Calculated properties

LaCuOSe (P4/nmm), neutral antisite Cu on the Se sublattice, 32-atom supercell, referenced to the pure elements by MACE-MPA-0 (machine-learned potential) → formation energy 2.9 eV
Au3In, (100) film, around 7 angstroms thick, outermost gold swapped out for cobalt by PBE → work function 4.5 eV
Li2TaNbO6 (R3) by mBJ → hole mass (harmonic mean over directions) 2.241 m_e
zinc-blende AlAs, (110) surface plane, 8.1-Å-thick slab by HSEsol → calculated smallest direct gap 2.302 eV [lab value: bulk AlAs (F-43m): smallest direct gap 3.1 eV]
t-Te by PBE → calculated smallest direct gap 0.174 eV [lab value: band gap 0.34 eV (direct)]
Bi2SeTe2 (R3m), sheet, 1-layer slab by LDA (remark: doubtful: it includes the strain energy of another functional's geometry) → formation energy -0.2 eV per atom
LiAgTe (F-43m), (110) surface plane, 6.9-Å-thick slab by HSE06@PBE → calculated smallest direct gap 2.209 eV
ilmenite-type ZnSnO3 (R-3), (0001) surface plane, 19.1-Å-thick slab by PBE+D3(BJ) → ionization potential 7.0 eV
Zr3Ti10Mo2N15 (P1), close pair by r²SCAN+SOC (remark: doubtful: it includes the strain energy of another functional's geometry) → interaction energy of the pair (negative for attraction) 0.088 eV
In2GaP2As (Imm2) by PBEsol → calculated band gap 0.5 eV
AgCu2Sn (Amm2) by PBEsol → lattice constant a 4.374 Å, lattice constant b 5.664 Å, lattice constant c 9.958 Å
wurtzite CdTe (P63mc), (11-20) surface plane, 9.2-Å-thick slab by HSE06@PBE → calculated band gap 2.4 eV [lab value: CdTe (wurtzite, P63mc): band gap 1.53 eV (nanostructure, micro-photoluminescence)]